Calculated properties

| formula | space group | system | method | remark | magnetic moment per atom [μB/atom] | measured |
|---|---|---|---|---|---|---|
| trigonal Eu2H3Cl | P-3m1 | (0001) plane strained biaxially by +1.6% | DFT-HSE06 | - | 2.33 | - |
| tetragonal LaCoGe | P4/nmm | - | DFT-HSE06 | - | 0.62 | - |
| orthorhombic Ti3VRu2Si4 | Amm2 | +3% uniaxial deformation along [010], cell otherwise fixed | DFT-r2SCAN | - | 0.12 | - |
| tetragonal CoNi2Zn | P4/mmm | - | DFT (LDA) | - | 0.59 | - |
| tetragonal Co2Rh3Al3 | P4/mmm | - | SOGGA | - | 0.43 | - |
| Ni2AuAl | F-43m | on the lattice of Ni2AuSn | DFT-PBEsol | - | 0.00 | - |
| tetragonal Ca2CrO3Cl | P4/nmm | - | DFT (LDA) | - | 0.43 | - |
| monoclinic HfZrV2Se8 | P2/m | - | rev-vdW-DF2 | - | 0.18 | - |
| cubic NbCu7 | Fm-3m | - | OFR2 | - | 0.21 | - |
| monoclinic K6Fe2O5 | Cm | - | SOGGA | - | 0.00 | - |
| tetragonal UAuSb2 | P4/nmm | (001) plane strained biaxially by +3% | DFT-PBEsol | - | 0.00 | unstrained UAuSb2 (P4/nmm): saturation moment per atom = 0.2 μB (1.9 K, spontaneous magnetization) |
| tetragonal MnGa2Se4 | I-4 | under uniaxial strain of -0.5% in the [001] direction | DFT-HSE06 | - | 0.71 | - |
| MnFePtNi9 | P4mm | -3.6% biaxial strain in the (001) plane | DFT-PBEsol | - | 0.93 | - |
| orthorhombic Mo2TiVO8 | Cmmm | - | DFT-HSE06 | not the ground state | 0.25 | - |
| tetragonal FeCoPd6 | P4/mmm | ε_biax = -2.25% in the (001) plane, all other strains zero | rVV10 | - | 0.89 | - |
| Mn2Pb3Se3Te2 | R-3m | - | DFT-PBEsol | - | 1.00 | - |
| Mo2AuSe4 | Fd-3m | - | DFT-r2SCAN | not the ground state | 0.71 | - |
| tetragonal InCuFe2Te4 | I-42m | - | DFT-PBEsol | - | 0.00 | - |
| rhombohedral LaCuF6 | R-3m | - | r2SCAN0 | - | 0.25 | - |
| La4MnPdN4 | Cmmm | - | DFT-HSE06 | - | 0.38 | - |
| delta-Mn2O3 | - | - | DFT-PBEsol | - | 1.50 | - |
| orthorhombic WCrPt6 | Pmm2 | - | DFT-r2SCAN | - | 0.00 | - |
| orthorhombic V2Co3Ni3 | Pmmm | - | GAM | doubtful | 0.09 | - |
| trigonal Cs2LiVI6 | P-3m1 | under uniaxial strain of +3% in the [0001] direction | WC | - | 0.20 | - |